Calculated properties

CdInPSe (R3m), temperature: 300 / HSE / lattice thermal conductivity along c at 300 K by the Boltzmann equation in HSE06: 11.17 W/(m K)
O$_{6}$Se$_{2}$Ti (P2$_{1}$/c) / r²SCAN / density: 3.94 g/cm³ / energy above competing phases: -55 meV/atom / cohesive energy: 4.61 eV/atom
3R-molybdenum diselenide (R3m) / Boltzmann equation in r²SCAN+rVV10 / share of the lattice thermal conductivity that is tunnelling between modes at 300 K by the Boltzmann equation in r2SCAN: 0.07 % / ratio of the lattice thermal conductivity in r2SCAN with dispersion forces at 300 K in the best direction to that in the worst: 19.7 / lattice thermal conductivity in its worst direction at 300 K by the Boltzmann equation in r2SCAN: 2.51 W/(m K) / mean width of the phonons, as a share of their frequency, in r2SCAN with dispersion forces at 300 K: 0.3 % / mean lattice thermal conductivity at 300 K by the Boltzmann equation in r2SCAN: 33.92 W/(m K) [experiment: MoSe2 (P63/mmc): thermal conductivity = 2.5 W/(m K) (along c, 295 K, time-domain thermoreflectance)]
Cd$_{5}$OS$_{4}$ (I-4m2), temperature: 900, bands: hse06, doping: 19 / Boltzmann transport at a constant relaxation time (r²SCAN's bands fitted to HSE06's, with spin-orbit coupling) / Seebeck coefficient with 10¹⁹ electrons per cm³ at 900 K from the bands alone: -224 μV/K / conductivity mass with 10¹⁹ electrons per cm³ at 900 K: 0.22 mₑ / complexity factor with 10¹⁹ electrons per cm³ at 900 K: 0.8 / peak power factor with electrons at 900 K for 10 fs: 7.7 μW/(cm K²) / peak power factor with electrons at 900 K for 10 fs along the best axis: 7.8 μW/(cm K²) / ratio of the best axis's peak power factor with electrons at 900 K to the worst axis's at that doping: 1.1
hexagonal FeInO$_{3}$ (P6$_{3}$/mmc) / r²SCAN+U / share of the positive part of the expansion at 300 K that modes with a negative Grüneisen parameter cancel, by r2SCAN+U: 0.00 % / mean linear thermal expansion at 300 K in the full quasi-harmonic approximation by r2SCAN+U: 6.0 10⁻⁶/K / highest thermal expansion in any direction at 300 K by r2SCAN+U: 6.4 10⁻⁶/K / lowest thermal expansion in any direction at 300 K by r2SCAN+U: 4.7 10⁻⁶/K / thermal expansion along the least expanding axis at 300 K by r2SCAN+U: 4.7 10⁻⁶/K
AlAsGaP (R3m) / HSE06+D3 / volume: 20.9 Å³ per atom
strontium azide (Fddd), wavelength: 589 / HSE / refractive index at 589 nm on HSE06's bands: 1.88 / birefringence at 589 nm on HSE06's bands: 0.639
GeHfV (I4/mmm), (110)-oriented surface / r²SCAN / surface energy: 2.09 J/m²
CeO$_{8}$Th$_{3}$ (R-3m), temperature: 300, grain: 20 / Boltzmann equation in PBEsol / mean lattice thermal conductivity at 300 K by the Boltzmann equation in PBEsol: 11.29 W/(m K) / lattice thermal conductivity in its worst direction at 300 K by the Boltzmann equation in PBEsol: 10.21 W/(m K) / ratio of the best direction's lattice thermal conductivity to the worst's at 300 K by the Boltzmann equation in PBEsol: 1.16 / mean width of the phonons, as a share of their frequency, at 300 K by the Boltzmann equation in PBEsol: 1.98 % / share of the lattice thermal conductivity that is tunnelling between modes at 300 K by the Boltzmann equation in PBEsol: 6.99 % / mean lattice thermal conductivity in grains of 20 nm at 300 K by the Boltzmann equation in PBEsol: 5.31 W/(m K)
AsNaS$_{2}$ (P2$_{1}$/c) / r²SCAN+rVV10 / energy of formation: -0.72 eV per atom
Cd$_{3}$MgS$_{4}$ (P-43m) / HSE06 with spin-orbit coupling / density-of-states mass of the n side's electrons: 0.22 mₑ / theoretical excess of its least direct gap over that gap: 0.00 eV
AlCdSbTe (R3m) / r²SCAN / lattice thermal conductivity in its best direction at 300 K by the Boltzmann equation in r2SCAN: 9.79 W/(m K)